Calculations on sodium bromide in P6_3/mmc (initial structure: P-62m) with AM05 yield a formation enthalpy of -1.53 eV/atom. In the lab, NaBr (Fm-3m) shows a formation enthalpy of -361 kJ/mol, or -1.871 eV/atom (compiled standard enthalpy).